Computed values

C15 YAl₂, under biaxial strain of -0.5% in the (001) plane
functional: GGA-PBE
volume: 20.2 Å³ per atom

wurtzite BeS
functional: GGA-PBE
shear modulus (Hill average): 64.62 GPa
Young's modulus (Hill average): 157.4 GPa
elastic constant C11: 185.6 GPa
elastic constant C12: 53.80 GPa
elastic constant C13: 36.47 GPa

NiGa2S4 in C2/m, +1.5% uniaxial strain along [010], other dimensions held
functional: rev-vdW-DF2
computed band gap: 0.00 eV
observed: unstrained NiGa2S4 (trigonal layered, P-3m1): optical gap = 1.5 eV (single crystal, reflectance with Kramers-Kronig analysis)

LiAgV2O6 in C2/c
functional: PBE+U
largest spin moment on one atom: 0.000 μB

tetragonal H₄ScNF₄ in I4/mcm
functional: r2SCAN+D3(BJ)
remark: doubtful
volume: 9.9 Å³ per atom
observed: H4ScNF4 (Pnma): volume = 10.73 Å³/atom (93 K, diffraction)

orthorhombic NaIO₂F₂ in Cmcm
functional: HSE06@PBE
computed smallest direct gap: 5.873 eV

BiSb₃Se₃Te₃, 2D sheet, ε_biax = +1.2% in plane
functional: GGA-PBE
mean electron effective mass: 0.10 electron masses

Mg2Cu3O5 in I-4m2, at 12 GPa
functional: GGA-PBE
density of states within about 0.2 eV of the Fermi level: 0.695 states/eV per atom

tetragonal RbCd₂AsSe in I4̄m2
functional: PBE+D3(BJ)
remark: doubtful: it includes the strain energy of another functional's geometry
formation energy: -0.37 eV per atom

tetragonal Ag₃Au₅ in I4/mmm, under biaxial strain of +2% in the (110) plane
functional: GGA-PBE
remark: doubtful: the k-mesh, or the interpolation on it, may be too coarse
density of states within about 0.2 eV of the Fermi level: 0.265 states/eV per atom

rhombohedral SnSi₃ in R3̄m, in the unit cell of GeSi₃
functional: GGA-PBEsol
density of states within about 0.2 eV of the Fermi level: 0.430 states/eV per atom
mean Fermi velocity: 9.226 10⁵ m/s

rhombohedral W₆Cr₇ in R3̄m
functional: GGA-PBEsol
remark: doubtful: the average over energy may be far from the value at the Fermi level itself, and can even change the other way
density of states within about 0.4 eV of the Fermi level: 1.069 states/eV per atom

Si5C4Ge in Imm2
functional: r²SCAN
volume: 11.9 Å³ per atom

hcp Ni in P6₃/mmc
functional: GGA-PBEsol
net magnetic moment: 0.65 μB per atom
observed: Ni (fcc, Fm-3m): saturation moment per atom = 0.604 μB

Pb2ZrTiO6 in Amm2, +1% uniaxial strain along [100]
functional: PBE0
computed band gap: 4.00 eV

cubic CsO₄Cl, ε_[110] = +0.5%, uniaxial
functional: PBE+D3(BJ)
remark: doubtful
hole mass (harmonic mean over directions): 4.228 m_e